With GAM, we obtain for ordered Ta0.25Nb0.75P2 (space group P1) (under biaxial strain of +3.6% in the (001) plane, other dimensions fixed) (remark: doubtful: it relaxed to a cell whose proportions differ from the given one's by over 8%) a calculated bandgap energy of 0.00 eV. With WC, we obtain for Pt5Ag (space group P4/mmm) (biaxial ε_∥ = -0.8%, (100) plane) a calculated bandgap energy of 0.00 eV. Calculations on rutile WO2 (space group P42/mnm) (+1% biaxial strain in the (100) plane, other dimensions held) with OFR2 yield a density of states within about 0.2 eV of the Fermi energy of 0.313 states/eV per atom, an energy relative to the unstrained structure of 4.273 meV/atom and a direction-averaged in-plane stress σ_ip (positive for tension) of 6.359 GPa. With EAM (force field), we obtain for MoAl2 (space group P6_422) a lowest ω_opt(Γ) (< 0 if imaginary) of -86.10 1/cm. With TM, we obtain for YPdHg (space group P-62m) (using the YPdTl cell parameters) a density of states within about 0.2 eV of the Fermi energy of 0.791 states/eV per atom. With TM, we obtain for CrFeIr2 (space group Pmmm) (remark: doubtful: it relaxed to a cell whose proportions differ from the given one's by over 8%) a net magnetic moment μ of 0.50 μB per atom. Calculations on Sc4AlSeS2 (space group P2/m) with GGA-PBEsol yield a bulk elastic modulus of 89 GPa. With PET-OMat-S (machine-learned potential), we obtain for Na2Li2IrO4 (space group C2/m) a modulus of rigidity (Hill average) of 48.38 GPa, an aggregate Young's modulus Y (VRH) of 119.0 GPa, a Hill-averaged Poisson ratio of 0.230, a longitudinal acoustic velocity (polycrystalline average) of 5.235 km s⁻¹, a S-wave velocity of the polycrystalline material of 3.102 km s⁻¹ and an elastic Debye temperature θ_D of 451.8 K. Calculations on C7H4Cl2Se (space group P21/m) with r2SCAN+D3(BJ) yield an avg. 1NN shell distance (Cl site) of 1.733 angstrom. With HSE, we obtain for Zr5C4O (space group Immm) a density of states within about 0.2 eV of the Fermi energy of 0.162 states/eV per atom. Calculations on FeSi2 (space group Fm-3m) (+0.5% biaxial strain in the (111) plane) with MS-B86bl yield a density of states within about 0.2 eV of the Fermi energy of 0.875 states/eV per atom, a mean Fermi velocity ⟨v_F⟩ of 4.096 10⁵ m/s, an energy relative to the unstrained structure of 0.396 meV/atom and a direction-averaged in-plane stress σ_ip (positive for tension) of 0.949 GPa. With N12, we obtain for Ba2SrPbTe4 (space group P2/m) a m_h* (harmonic average over directions) of 0.581 m₀, a modulus of rigidity (Hill average) of 18.10 GPa, an aggregate Young's modulus Y (VRH) of 45.80 GPa, a Hill-averaged Poisson ratio of 0.266 and a longitudinal acoustic velocity (polycrystalline average) of 3.139 km s⁻¹. Calculations on C28H30O2S2 (space group P-1) (P = 4 GPa) with HSE06+D3(BJ) yield a calculated bandgap energy of 1.13 eV. Calculations on Mg2CdHg4Te7 (space group R3m) with HSE yield a mean atomic volume of 34.9 Å3/atom. With r²SCAN, we obtain for Na2CdBr4 (space group Cmmm) (-0.75% uniaxial strain along [001]) a calculated bandgap energy of 3.76 eV. In experiments on C28H16N2 (C2/c) at ambient pressure, the volume is 10.38 Å³/atom (190 K, diffraction). With LDA, we obtain for C28H16N2 (space group C2/c) (at 6 GPa) a mean atomic volume of 7.7 Å3/atom. With r²SCAN, we obtain for Pt5PdCo6 (space group Immm) (under biaxial strain of +2.4% in the (001) plane, other dimensions fixed) a density of states within about 0.4 eV of the Fermi energy of 0.836 states/eV per atom, a spin polarization near the Fermi level of -62.85 %, a largest atomic spin magnetic moment of 2.245 μ_B and a direction-averaged in-plane stress σ_ip (positive for tension) of 8.221 GPa. With HSE, we obtain for ZrPt3SSe7 (space group Cm) a calculated bandgap energy of 0.48 eV. With r²SCAN, we obtain for Li4HfS4 (space group I-42m) a formation energy per atom of -1.54 eV/atom. Calculations on ordered Sn0.5Ge0.5 (space group F-43m) with GFN1-xTB (tight binding) (remark: without LO-TO splitting) yield a maximum zone-center phonon frequency (no LO-TO splitting) of 229 1/cm. With HSE, we obtain for Sr2Pb2Mg2P2BiSb (space group Cm) a calculated bandgap energy of 0.71 eV. With GGA-PBEsol, we obtain for Sr3NbN3 (space group Cmcm) (using the Ca3NbN3 cell parameters) an average nearest-neighbor distance of 2.160 angstrom and an avg. 1NN shell distance (Sr site) of 2.542 angstrom. With CHGNet 0.3.0 (machine-learned potential), we obtain for Mo7Co6 (space group R-3m) (+4.5% uniaxial strain parallel to [1-100]) an energy relative to the unstrained structure of 11.49 meV/atom and a uniaxial stress (tension positive) of 6.263 GPa. Calculations on Ti2Cu3Ga (space group Cmmm) with BEEF-vdW yield a formation energy per atom of -0.09 eV/atom. Calculations on TiMnTe4 (space group P-3m1) with rev-vdW-DF2 yield a formation energy per atom of -0.45 eV/atom. With MACE-MPA-0 (machine-learned potential), we obtain for Ti3MnPt12 (space group Im-3m) (on the lattice of MnCr3Pt12) a modulus of rigidity (Hill average) of 114.3 GPa, an aggregate Young's modulus Y (VRH) of 299.9 GPa, an elastic stiffness c11 of 382.6 GPa, an elastic stiffness c12 of 207.2 GPa, an elastic stiffness c44 of 136.5 GPa and a Hill-averaged Poisson ratio of 0.312. Calculations on Sc8Fe3RuPd4 (space group I4/mmm) (P = 9 GPa) with GGA-PBEsol yield a mean atomic volume of 15.1 Å3/atom. With DD-RSH-CAM, we obtain for CaGeCl4 (space group C2/m) a calculated bandgap energy of 4.88 eV. Calculations on RhAsS (space group Pmn2_1) with WC (remark: doubtful: it includes the strain energy of another functional's geometry) yield a formation energy per atom of -0.65 eV/atom. With r²SCAN, we obtain for ThSi2-type USi2 a density of states within about 0.2 eV of the Fermi energy of 1.504 states/eV per atom. Calculations on Au2In2Sb (space group P-3m1) with LDA (remark: doubtful: it includes the strain energy of another functional's geometry) yield a formation energy per atom of -0.04 eV/atom. Calculations on SrGeS2 (space group P4/mmm) with GAM yield a mean atomic volume of 25.5 Å3/atom.